Crystal & Space group & Method & Result & measured \\
\hline
SrBiMn2O6 & Cm & r²SCAN+U & Bi quadrupolar coupling constant CQ (absolute value) 228 MHz; highest nuclear quadrupole resonance frequency of bismuth 37.6 MHz & - \\
La2NiGa10 & I4/mmm & DFT-r2SCAN & Ni quadrupolar coupling constant CQ (absolute value) 6.12 MHz; highest nuclear quadrupole resonance frequency of nickel 3.06 MHz & - \\
C14H11NO3S & P-1, no. 2 & r²SCAN+rVV10 & S quadrupolar coupling constant CQ (absolute value) 26.1 MHz; highest nuclear quadrupole resonance frequency of sulfur 13.4 MHz & - \\
Na5GdMo4O16 & I41/a & DFT-r2SCAN & Mo quadrupolar coupling constant CQ (absolute value) 3.51 MHz; highest nuclear quadrupole resonance frequency of molybdenum 1.05 MHz & - \\
Tl2SnAs2S6 & P-3 & r²SCAN+rVV10 & As quadrupolar coupling constant CQ (absolute value) 143 MHz; highest nuclear quadrupole resonance frequency of arsenic 71.3 MHz; S-site Vzz -14.3 ×10²¹ V/m²; S quadrupolar asymmetry parameter ηQ 0.97; S quadrupolar coupling constant CQ (absolute value) 24.0 MHz; highest nuclear quadrupole resonance frequency of sulfur 13.8 MHz & - \\
CuInCrS4 & Imma, no. 74 & DFT-r2SCAN & In quadrupolar coupling constant CQ (absolute value) 30.0 MHz; highest nuclear quadrupole resonance frequency of indium 4.87 MHz; Cr-site Vzz -0.57 ×10²¹ V/m²; Cr quadrupolar asymmetry parameter ηQ 0.05; Cr quadrupolar coupling constant CQ (absolute value) 2.07 MHz; highest nuclear quadrupole resonance frequency of chromium 1.03 MHz & - \\
strontium copper tungstate (Sr2CuWO6) & I4/m, no. 87 & DFT-r2SCAN & Cu quadrupolar coupling constant CQ (absolute value) 90.8 MHz; highest nuclear quadrupole resonance frequency of copper 45.4 MHz; W-site Vzz -6.50 ×10²¹ V/m²; W quadrupolar asymmetry parameter ηQ 0.17 & - \\
rhombohedral sodium niobate & R3c, no. 161 & DFT-r2SCAN & Nb quadrupolar coupling constant CQ (absolute value) 23.5 MHz; highest nuclear quadrupole resonance frequency of niobium 3.92 MHz; O-site Vzz 1.73 ×10²¹ V/m²; O quadrupolar asymmetry parameter ηQ 0.51; O quadrupolar coupling constant CQ (absolute value) 1.07 MHz; highest nuclear quadrupole resonance frequency of oxygen 0.306 MHz & NaNbO3 (Pmc21): quadrupole coupling = 20.3 MHz (for Nb, for ⁹³Nb, by nuclear magnetic resonance) \\
CaNi12B6 & R-3m, no. 166 & DFT-r2SCAN & B quadrupolar coupling constant CQ (absolute value) 0.596 MHz; highest nuclear quadrupole resonance frequency of boron 0.303 MHz & - \\
LaMg8Pd4 & I4/mmm, no. 139 & DFT-r2SCAN & Pd quadrupolar coupling constant CQ (absolute value) 141 MHz; highest nuclear quadrupole resonance frequency of palladium 41.1 MHz & - \\
potassium germanium bromide (KGeBr3) & Pna21, no. 33 & r²SCAN+rVV10 & Ge quadrupolar coupling constant CQ (absolute value) 17.9 MHz; highest nuclear quadrupole resonance frequency of germanium 2.95 MHz & - \\
K2AgNbS4 & Fddd & r²SCAN+rVV10 & S quadrupolar coupling constant CQ (absolute value) 8.42 MHz; highest nuclear quadrupole resonance frequency of sulfur 4.27 MHz & - \\
C4H4N2NiO10V4 & Cmcm, no. 63 & r²SCAN+rVV10 & V quadrupolar coupling constant CQ (absolute value) 7.75 MHz; highest nuclear quadrupole resonance frequency of vanadium 1.64 MHz & - \\
CsMgAsCl6 & P312 & r²SCAN+rVV10 & Mg quadrupolar coupling constant CQ (absolute value) 0.208 MHz; highest nuclear quadrupole resonance frequency of magnesium 0.062 MHz; As-site Vzz -0.27 ×10²¹ V/m²; As quadrupolar asymmetry parameter ηQ 0.00; As quadrupolar coupling constant CQ (absolute value) 2.01 MHz; highest nuclear quadrupole resonance frequency of arsenic 1.01 MHz & - \\
KSbSeS & P-1, no. 2 & r²SCAN+rVV10 & Sb quadrupolar coupling constant CQ (absolute value) 303 MHz; highest nuclear quadrupole resonance frequency of antimony 83.4 MHz; Se-site Vzz 27.7 ×10²¹ V/m²; Se quadrupolar asymmetry parameter ηQ 0.88; S-site Vzz 12.3 ×10²¹ V/m²; S quadrupolar asymmetry parameter ηQ 0.82 & - \\
NiCu4Au2 & I4/mmm, no. 139 & DFT-r2SCAN & Cu quadrupolar coupling constant CQ (absolute value) 14.0 MHz; highest nuclear quadrupole resonance frequency of copper 7.10 MHz & - \\
BaMgIn & Pnma, no. 62 & DFT-r2SCAN & Mg quadrupolar coupling constant CQ (absolute value) 1.10 MHz; highest nuclear quadrupole resonance frequency of magnesium 0.329 MHz; In-site Vzz -3.01 ×10²¹ V/m²; In quadrupolar asymmetry parameter ηQ 0.50; In quadrupolar coupling constant CQ (absolute value) 56.2 MHz; highest nuclear quadrupole resonance frequency of indium 9.17 MHz & - \\
MnGe2F6 & P21/c, no. 14 & r²SCAN+U & Ge quadrupolar coupling constant CQ (absolute value) 82.0 MHz; highest nuclear quadrupole resonance frequency of germanium 13.6 MHz & - \\
Ti2NbMn & P4/mmm, no. 123 & DFT-r2SCAN & Nb quadrupolar coupling constant CQ (absolute value) 25.5 MHz; highest nuclear quadrupole resonance frequency of niobium 4.24 MHz; Mn-site Vzz 2.17 ×10²¹ V/m²; Mn quadrupolar asymmetry parameter ηQ 0.00; Mn quadrupolar coupling constant CQ (absolute value) 17.4 MHz; highest nuclear quadrupole resonance frequency of manganese 5.21 MHz & - \\
KCaAcBr6 & P-31c, no. 163 & r²SCAN+rVV10 & Ca quadrupolar coupling constant CQ (absolute value) 0.066 MHz; highest nuclear quadrupole resonance frequency of calcium 0.014 MHz; Ac-site Vzz 8.02 ×10²¹ V/m²; Ac quadrupolar asymmetry parameter ηQ 0.00; Br-site Vzz -6.78 ×10²¹ V/m²; Br quadrupolar asymmetry parameter ηQ 0.03 & - \\
TlAgHfS3 & P21/m & DFT-r2SCAN & Hf quadrupolar coupling constant CQ (absolute value) 761 MHz; highest nuclear quadrupole resonance frequency of hafnium 146 MHz & - \\
bismuth scandate (BiScO3) & Pnma, no. 62 & DFT-r2SCAN & Sc quadrupolar coupling constant CQ (absolute value) 3.72 MHz; highest nuclear quadrupole resonance frequency of scandium 0.754 MHz & - \\
KNiAsCl6 & P312 & r²SCAN+U+rVV10 & Ni quadrupolar coupling constant CQ (absolute value) 1.23 MHz; highest nuclear quadrupole resonance frequency of nickel 0.615 MHz; As-site Vzz 0.29 ×10²¹ V/m²; As quadrupolar asymmetry parameter ηQ 0.00; As quadrupolar coupling constant CQ (absolute value) 2.17 MHz; highest nuclear quadrupole resonance frequency of arsenic 1.09 MHz & - \\
SrCa2Ir & Cmcm, no. 63 & DFT-r2SCAN & Ca quadrupolar coupling constant CQ (absolute value) 2.09 MHz; highest nuclear quadrupole resonance frequency of calcium 0.444 MHz & - \\
LaCu2GaSi & I4mm, no. 107 & DFT-r2SCAN & Cu quadrupolar coupling constant CQ (absolute value) 7.03 MHz; highest nuclear quadrupole resonance frequency of copper 3.77 MHz; Ga-site Vzz 1.79 ×10²¹ V/m²; Ga quadrupolar asymmetry parameter ηQ 0.00; Ga quadrupolar coupling constant CQ (absolute value) 7.38 MHz; highest nuclear quadrupole resonance frequency of gallium 3.69 MHz & - \\
Pt3CuZn2 & P4/mmm, no. 123 & DFT-r2SCAN & Zn quadrupolar coupling constant CQ (absolute value) 7.10 MHz; highest nuclear quadrupole resonance frequency of zinc 2.13 MHz & - \\
Hf2ZrFeCu2Al3 & Amm2 & DFT-r2SCAN & Zr quadrupolar coupling constant CQ (absolute value) 21.3 MHz; highest nuclear quadrupole resonance frequency of zirconium 6.39 MHz; Fe-site Vzz 0.35 ×10²¹ V/m²; Fe quadrupolar asymmetry parameter ηQ 0.58; Cu-site Vzz -4.71 ×10²¹ V/m²; Cu quadrupolar asymmetry parameter ηQ 0.28 & - \\
BaIrSbO6 & P312, no. 149 & DFT-r2SCAN & Sb quadrupolar coupling constant CQ (absolute value) 77.1 MHz; highest nuclear quadrupole resonance frequency of antimony 23.1 MHz; O-site Vzz 7.86 ×10²¹ V/m²; O quadrupolar asymmetry parameter ηQ 0.90; O quadrupolar coupling constant CQ (absolute value) 4.87 MHz; highest nuclear quadrupole resonance frequency of oxygen 1.31 MHz & - \\
HfTi2Rh3 & P4/mmm, no. 123 & DFT-r2SCAN & Ti quadrupolar coupling constant CQ (absolute value) 5.57 MHz; highest nuclear quadrupole resonance frequency of titanium 1.19 MHz & - \\
Cs4RbNaAs2 & P-6m2 & r²SCAN+rVV10 & Na quadrupolar coupling constant CQ (absolute value) 3.79 MHz; highest nuclear quadrupole resonance frequency of sodium 1.89 MHz & - \\
Na2BaSnTe4 & I-42m, no. 121 & r²SCAN+rVV10 & Ba quadrupolar coupling constant CQ (absolute value) 21.1 MHz; highest nuclear quadrupole resonance frequency of barium 10.6 MHz; Sn-site Vzz 1.54 ×10²¹ V/m²; Sn quadrupolar asymmetry parameter ηQ 0.00; Te-site Vzz 50.9 ×10²¹ V/m²; Te quadrupolar asymmetry parameter ηQ 0.12 & - \\
ThNiAl & P-62m, no. 189 & DFT-r2SCAN & Al quadrupolar coupling constant CQ (absolute value) 2.18 MHz; highest nuclear quadrupole resonance frequency of aluminum 0.579 MHz & - \\